monoclinic nickel diphosphide
functional: PET-OMAD-S (machine-learned potential)
remark: without LO-TO splitting
highest-frequency Γ mode without LO–TO splitting: 471 cm⁻¹

tetragonal ScAg2BO4 (I-4), +2.4% [100]/[001] shear strain
functional: r²SCAN
elastic strain energy: 0.333 meV atom⁻¹
τ: 0.398 GPa

monoclinic silver zinc tin sulfide (Ag2ZnSnS4) (Pc)
functional: HSE
unit cell dimension a: 6.628 angstrom
b-axis length: 6.881 angstrom
cell parameter along the c axis: 10.53 angstrom
density ρ: 4.693 g/cc
average distance from each atom to its closest neighbor: 2.412 angstrom
angle between the a and c axes of the conventional cell: 128.9 deg
experiment: Ag2ZnSnS4 (pirquitasite, I-4): density = 4.822 g/cm³ (calculated from X-ray cell, X-ray diffraction)

HfSn2Se6 (C2/m)
functional: rVV10
incompressibility: 34 GPa

NiAs-type IrSn (P63/mmc), +1.5% biaxial strain in the (11-20) plane
functional: r²SCAN
lattice strain perpendicular to the (11-20) planes: -2.015 %

hexagonal LaFrS2 (P63/mmc)
functional: PET-MAD-S 1.6+D3(BJ) (machine-learned potential)
incompressibility: 39 GPa

rock salt magnesium sulphide (Fm-3m)
functional: optB88-vdW
cell volume per atom: 18.0 Å³/atom
experiment: volume = 17.61 Å³/atom (diffraction)

Si7C (Pmm2)
functional: GGA-PBEsol
cell volume per atom: 17.1 Å³/atom

Hf2GaO (P63/mmc)
functional: GGA-PBEsol
lowest Γ-point phonon frequency excluding acoustic modes (imaginary reported as negative): 56.68 cm⁻¹

MAX-phase GaTi2N
functional: PET-OMAD-S (machine-learned potential)
cell volume per atom: 12.6 Å³/atom

orthorhombic Al4PdNiRu4 (Amm2), [001] axis strained uniaxially by -1%
functional: MS-PBEl
calculated energy band gap: 0.00 eV

InGa2Zn (R-3m)
functional: PET-MAD-S 1.6 (machine-learned potential)
cell volume per atom: 19.6 Å³/atom